First-principles data

[SevenNet-l3i5 (machine-learned potential)] SrY2S3 [P-3m1]: bulk modulus = 75 GPa
[rMS-RPBEl] In2Ag4BiSb [Amm2] (remark: doubtful: it includes the strain energy of another functional's geometry): formation energy = 0.02 eV per atom
[hybrid DFT (HSE06)] TaPt2, (001) film, about 10 Å thick, with Pd for the outermost Pt: theoretical band gap = 0.00 eV
[r2SCAN+D3(BJ)] SnCs2Cl4Br2 [I4/mmm, No. 139], neutral interstitial Cs (Cs_i), 36-atom cell (remark: doubtful: the moment doesn't fit the electron count, so bands are partly filled on this k-mesh): theoretical widest gap near the Fermi level = 2.548 eV, theoretical gap between filled and empty levels = 0.000 eV
[SOGGA] Sn2InBr5 [Fmmm, No. 69], Pb incorporated on the In sublattice (Pb_In), 1 in 4 (remark: doubtful): net spin moment of the cell = 0.314 μB, largest spin moment on one atom = 0.029 μB
[MACE-MPA-0 (machine-learned potential)] CuPt5PdCo4Fe [Pm, No. 6]: shear modulus (Hill average) = 92.08 GPa, Young's modulus (Hill average) = 241.3 GPa, highest zone-centre vibration of the computed cell = 228.3 cm⁻¹, energy of mixing from FeCo4Pt6Cu and FeCo4Pd6Cu in the Pmm2 structure = -5.405 meV/atom, Poisson's ratio (Hill average) = 0.310, longitudinal speed of sound in a polycrystal = 4.796 km/s
[hybrid DFT (HSE06)] Ni2PdCoFe2, (100) thin film, about 11 Å thick (on the ordered crystal's own axes), with Ir for the outermost Ni: density of states within about 0.2 eV of the Fermi level = 0.317 states/eV per atom, spin polarisation near the Fermi level = -16.22 %, largest spin moment on one atom = 3.368 μB
[r2SCAN+rVV10] Co2CrTi [P4/mmm, No. 123], neutral Cr-on-Ti antisite (Cr_Ti), 32-atom cell (remark: doubtful): density of states within about 0.4 eV of the Fermi level = 0.509 states/eV per atom, spin polarisation near the Fermi level = 69.77 %, net spin moment of the cell = 34.88 μB, largest spin moment on one atom = 2.459 μB
[hybrid DFT (HSE06)] chalcopyrite silver indium ditelluride, Ta incorporated on the Ag sublattice (Ta_Ag), 25% Ta: theoretical widest gap near the Fermi level = 0.387 eV, theoretical gap between filled and empty levels = 0.000 eV [measured: undoped AgInTe2 (I-42d): band gap = 1.0 eV (bulk)]
[DFT (r2SCAN)] Nb3N (100) surface [Pnma, No. 62], 8.2 Å film: mean distance to the nearest neighbour = 2.133 Å, distance between the film's outermost nuclei = 6.826 Å, shortest distance between two atoms = 2.094 Å
[r2SCAN-L] Pd9Nb2Sb [P4/mmm, No. 123], neutral Sb-on-Pd antisite (Sb_Pd) (site 1 of 4), 24-atom cell: density of states within about 0.4 eV of the Fermi level = 0.694 states/eV per atom
[hybrid DFT (HSE06)] potassium lanthanum sulfide (KLaS2) [R-3m, No. 166], Y incorporated on the La sublattice (Y_La), 1 in 7: theoretical widest gap near the Fermi level = 3.489 eV, theoretical gap between filled and empty levels = 3.489 eV [measured: KLaS2 (R-3m): band gap = 3.82 eV (doped, band edge in photoluminescence excitation)]